At the LDA level, the (100) surface of TiO2-II (space group Pbcn) (9.0 Å film) shows a valence band maximum below the vacuum level of 8.08 eV. Measurements on TiO2 (anatase, I41/amd) find an ionisation energy of 7.3 eV (valence band maximum relative to vacuum).
At the PBE level, a film, in (11-20) orientation, of Na₂HCl (about 7 Å thick ({110} on the underlying cubic axes), with F for the outermost Cl) shows a valence band maximum below the vacuum level of 4.01 eV.
At the HSE06@PBE level, the (100) surface of AlGaN2 (space group Pca21) (8.2 Å film) shows a valence band maximum below the vacuum level of 6.50 eV.
According to PBE, the chalcopyrite LiInTe₂ (110) surface (9.2 Å film) has a valence band maximum below the vacuum level of 5.60 eV.
According to rev-vdW-DF2, a sheet of r-BN (space group R3m) (5 layers) (remark: doubtful) has a valence band maximum below the vacuum level of 5.48 eV.
According to PW91, a film, in (010) orientation, of ZrSiN₂F₂ (about 7 Å thick (on the ordered crystal's own axes), with Br for the outermost F) has a valence band maximum below the vacuum level of 5.83 eV.
At the PBEsol level, the HfSiC₂ (11-20) surface (space group R3m, rhombohedral) (6.6 Å film) shows a valence band maximum below the vacuum level of 3.86 eV.
At the LDA level, the CsI₃ (001) surface (space group Pnma, orthorhombic) (15.1 Å film) shows a valence band maximum below the vacuum level of 6.14 eV.
According to r2SCAN+D3(BJ), a sheet of 3R-MoS2 (space group R3m) (3 layers) (remark: doubtful) has a valence band maximum below the vacuum level of 5.56 eV. Experiment gives MoS2 (2H monolayer, P63/mmc) an ionisation energy of 6.02 eV (monolayer, UPS).
At the RPBE level, the (010) surface of Al2GaAs3 (space group Imm2) (12.2 Å film) shows a valence band maximum below the vacuum level of 4.96 eV.
At the PBE level, the Sc₂GaN₃ (010) surface (space group Immm, orthorhombic) (4.5 Å film) shows a valence band maximum below the vacuum level of 4.04 eV.
At the PBE+D3(BJ) level, a nanosheet of LiBiCl₄ (space group C2/m, monoclinic) (1 layer) shows a valence band maximum below the vacuum level of 7.46 eV.
At the PBEsol level, the wurtzite AlSb (11-20) surface (10.9 Å film) shows a valence band maximum below the vacuum level of 5.01 eV. As measured, AlSb (phase not stated) has an ionisation energy of 5.22 eV (photothreshold).
According to HSE06, a nanosheet of InTe (space group P6₃/mmc, hexagonal) (3 layers) has a valence band maximum below the vacuum level of 5.20 eV.
At the revPBE level, the (010) surface of Si4C3Ge (space group Cm) (8.0 Å film) shows a valence band maximum below the vacuum level of 4.63 eV.
According to HSE06@PBE, a nanosheet of ordered BiBr₀.₅Cl₂.₅ (remark: doubtful) has a valence band maximum below the vacuum level of 8.14 eV.